DFT results

Ba2MnWO6 in Fm-3m, at 10 GPa; r²SCAN; cell parameter a: 8.044 angstrom; theoretical density: 7.776 g/cm³; average nearest-neighbor distance ⟨dNN⟩: 2.121 angstrom; mean distance d_avg of the 6 nearest atoms from the W site: 1.916 angstrom [measured: Ba2MnWO6 (Fm-3m) at ambient pressure: a = 8.203 Å (X-ray powder diffraction)]
ZnHg₃Cd₂S₆ in Cm; MACE-MPA-0+D3(BJ) (machine-learned potential); bulk modulus B: 58 GPa
HgAg₂GeSe₄ in Pmn2₁, ε_biax = -1% in the (001) plane; r²SCAN; average volume per atom: 26 A^3/atom
C₁₈H₈O₄ in P2₁/c; revTPSS; me*: 2.18 mₑ